How well do first-principles methods describe Cs13Nb2In6As10 (P-1)?

Volume
- calculated, r²SCAN+rVV10: 37.14 Å³/atom
- measured: 36.84 Å³/atom (293 K, diffraction)

Density
- calculated, r²SCAN+rVV10: 4.83 g/cm³
- measured: 4.874 g/cm³ (triclinic, calculated from X-ray cell)